| crystal | symmetry | measured | functional | remark | magnetic moment [μB/atom] |
|---|---|---|---|---|---|
| Bi3InTe6 | P3m1 | - | r2SCAN+rVV10 | - | 0.00 |
| C2CuNi2 | P-3m1 | - | r2SCAN meta-GGA | the magnetic order is undecided | 0.28 |
| SnNbO3 | P2/c | - | r2SCAN+rVV10 | - | 0.00 |
| ReO3-type AlF3 | - | - | r2SCAN+rVV10 | - | 0.00 |
| CrN2Ti | R-3m | - | DFT (PBEsol) | - | 0.51 |
| B3BiSc4 | P3m1 | - | r2SCAN meta-GGA | - | 0.00 |
| SmRu2B2 | Fddd | - | r2SCAN meta-GGA | 4f moments left out | 0.00 |
| CuGaO3 | Pna21 | - | r2SCAN meta-GGA | - | 0.00 |
| La3Ag3Al2 | P21/m | - | r2SCAN meta-GGA | - | 0.00 |
| cooperite (PtS) | - | - | HSE06 hybrid DFT | - | 0.00 |
| CCoMg | Cmmm | - | r2SCAN meta-GGA | - | 0.00 |
| BaNi3Se4 | P-1 | - | r2SCAN meta-GGA | - | 0.05 |
| AgSbTe3 | P-1 | - | r2SCAN+rVV10 | - | 0.00 |
| Ca2Mn2N3H | Cmcm | - | r2SCAN meta-GGA | - | 0.00 |
| AuNbSbTe4 | Amm2 | - | r2SCAN+rVV10 | - | 0.00 |
| L12 Fe3Pt | Pm-3m | saturation moment per atom 2.15 μB | r2SCAN meta-GGA | - | 2.34 |
| Cu2ZnNiO5 | R-3m | - | r2SCAN+U | the magnetic order is undecided | 0.22 |
| CO6Si2 | R-3 | - | r2SCAN+rVV10 | - | 0.00 |
| RbF | I41/amd | - | r2SCAN+rVV10 | - | 0.00 |
| HfMgZn2 | I4/mmm | - | r2SCAN meta-GGA | - | 0.00 |
| Fe4Mo2O9 | P-1 | - | r2SCAN+U | the magnetic order is undecided | 0.00 |
| PtSi3 | I4mm | - | r2SCAN meta-GGA | - | 0.00 |
| S11Y6 | P2/c | - | r2SCAN+rVV10 | - | 0.00 |
| N3PdTi4 | P63/mmc | - | r2SCAN meta-GGA | - | 0.00 |
| Si3Sr3Y2 | Pc | - | r2SCAN meta-GGA | the magnetic order is undecided | 0.08 |
| Lu6HgSnO12 | R3 | - | HSE06 hybrid DFT | - | 0.00 |
| Ba6OSSi2 | P21/c | - | r2SCAN+rVV10 | - | 0.00 |
| BiCdGaSe | R3m | - | r2SCAN+D4 | - | 0.00 |
| RuSe6Sn2 | P3m1 | - | r2SCAN+rVV10 | - | 0.00 |
| Ga2HfIn | I-4m2 | - | r2SCAN meta-GGA | - | 0.00 |
| CaZr5C3 | C2/m | - | r2SCAN meta-GGA | the magnetic order is undecided | 0.02 |
| O4ReTi | I41md | - | r2SCAN+U | - | 0.00 |